Computed values

[PBE] rhombohedral lanthanum gallate: volume = 12.2 Å³/atom [experimental value: volume 11.91 Å³/atom (diffraction)]
[MACE-MPA-0 (machine-learned potential)] Sn2ZrSiO6 [Amm2]: formation energy = -2.35 eV/atom
[SevenNet-0 (machine-learned potential)] h-magnesium oxide, under an applied pressure of 8 GPa: volume = 10.7 Å³/atom [experimental value: MgO (Fm-3m) at ambient pressure: volume 9.44 Å³/atom (diffraction)]
[PBEsol] perovskite SrVO₃, in the ferromagnetic phase (remark: doubtful: it includes the strain energy of another functional's geometry): formation energy = -2.87 eV/atom
[MACE-MPA-0 (machine-learned potential)] In₂GaAlO₆ [R3, #146] (remark: without LO-TO splitting): highest zone-center phonon = 631 cm-1
[PBEsol] GdRu4Ga8 [I4/mmm], +3% biaxial strain in the (001) plane: lattice constant a = 8.800 Å, lattice constant c = 5.326 Å, density = 9.013 g/cm³, mean distance to the nearest neighbour = 2.656 Å, shortest distance from Ru to its first shell of neighbours = 2.586 Å, longest distance from Ru to its first shell of neighbours = 2.702 Å
[optB86b-vdW] rock-salt TiC [Fm-3m]: density of states within about 0.2 eV of the Fermi level = 0.149 states/eV per atom
[rev-vdW-DF2] CuSe₂O₅ (copper diselenite) [C2/c, #15] (remark: not the ground state): largest spin moment on one atom = 0.570 μB [experimental value: ordered moment 0.52 μB (monoclinic, single crystal, for Cu, 6 K, single-crystal neutron diffraction)]